DFT results

Compound, Symmetry, Case, Theory, Remark, Result, measured
AlB2-type VB2, -, -, PBE, -, ρ_0λ within the basal plane 7.632 10⁻¹⁶ Ω m²; ρλ product along [001] 6.280 10⁻¹⁶ Ω m², -
zinc-blende AlAs, F-43m, at 0.5 GPa, PET-OMat-S (machine-learned potential), -, "lattice thermal conductivity at 300 K, averaged over x, y and z 74.08 W/(m K); mean κ_lat of the monoisotopic crystal at T = 300 K 74.08 W/(m K)", "AlAs (F-43m) at ambient pressure: thermal conductivity = 91 W/(m K) (300 K, handbook value)"
lithium beryllium phosphide LiBeP, "P4/nmm, No. 129", -, PBE0@PBE, -, calculated minimum direct band gap 2.950 eV, -
B2 LuAu, "Pm-3m, No. 221", -, CHGNet 0.3.0 (machine-learned potential), -, volume per atom 22 Å3/atom, volume = 21.35 Å³/atom (diffraction)
cristobalite-like BPO4, -, +1.5% biaxial strain in the (001) plane, r2SCAN, -, calculated minimum direct band gap 8.324 eV, -
pyrite-type MgSe2, "Pa-3, No. 205", -, PBEsol, -, hole effective mass (harmonic mean over directions) 0.707 m_e, -
gallium yttrium nitride Ga2YN3, "I-4m2, No. 119", -, PBEsol, without LO-TO splitting, highest optical phonon frequency at Γ 646 cm⁻¹, -
aluminum antimonide AlSb, -, +1.5% uniaxial strain along [001], PBEsol on HSE06 bands + spin-orbit coupling, -, "isotropically averaged electron mobility μ_e at 300 K 419.3 cm²/(V s); longitudinal electron mobility (parallel to stress, 300 K) 570.3 cm²/(V s); average μ_e perpendicular to the stress direction at T = 300 K 343.8 cm²/(V s); isotropically averaged hole mobility (T = 300 K) 683.0 cm²/(V s); μ_h along the stress axis at 300 K 533.5 cm²/(V s); average hole mobility perpendicular to the stress at 300 K 757.7 cm²/(V s)", "unstrained AlSb (F-43m): electron mobility = 200 cm²/(V s) (298 K); unstrained AlSb (cubic, F-43m): hole mobility = 420 cm²/(V s) (300 K)"